DFT results

SevenNet-0 (machine-learned potential) predicts that Mg2Ge2SbPAs2 (P1) (remark: without LO-TO splitting) has a top zone-centre optical mode of 334 1/cm. rVV10 predicts that monoclinic C28H16N2 (No. 15) (remark: without LO-TO splitting) has a top zone-centre optical mode of 3129 1/cm. GW (G₀W₀@PBE) gives monoclinic ordered Sn0.25Ge0.75O2 (No. 12) (ε_[100] = -2%, uniaxial) a calculated band gap of 3.27 eV. DFT-r2SCAN predicts that CoRhCl6 (R-3) (at 3 GPa) has a density of states N(E) averaged over approximately E_F ± 0.2 eV of 0.631 states/eV per atom, a spin polarisation of the electronic states near the Fermi level of -49.90 % and a maximum atom-resolved spin moment of 2.613 Bohr magnetons. DFT-PBEsol predicts that triclinic BaSrCuAsO (No. 2) (remark: doubtful: a label or description may not fit the structure that was computed) has an energy measured from that of the Pm ordering with an unlike-pair fraction of 57% of 4.091 meV atom⁻¹. DFT (LDA) gives monoclinic Ca2GeS4 (No. 11) a calculated band gap of 2.02 eV. PBEsol+DMFT gives hexagonal Mo2In2C (No. 194) ((0001)-plane biaxial strain: +1%) a long-time d-shell moment in the paramagnet (maximum over sites) of 0.109 Bohr magnetons, a largest instantaneous d-shell magnetic moment of 1.754 Bohr magnetons and a mass enhancement m*/m of 1.102. WC predicts that Ba3GeS4 (P4/mmm) has an effective mass of electrons of 0.27 m0. DFT-PBEsol gives cubic CdO (No. 225) ((001)-plane biaxial strain: +1.6%) an atomic volume of 13.2 Å³ per atom. When unstrained CdO (Fm-3m) is measured, the volume is 12.94 Å³/atom (diffraction). mBJ predicts that wurtz-stannite Cu2HgSiS4 has a calculated band gap of 0.93 eV. r2SCAN-L gives hexagonal LiYbSn (No. 187) (constrained to the LiYbPb lattice) a density of states N(E) averaged over approximately E_F ± 0.2 eV of 0.442 states/eV per atom. DFT-HSE06 predicts that monoclinic Ca4FeNi2C5 (No. 12) ((001)-plane biaxial strain: +1.5%) (remark: not the ground state) has a magnetic moment of 0.23 μ_B/atom.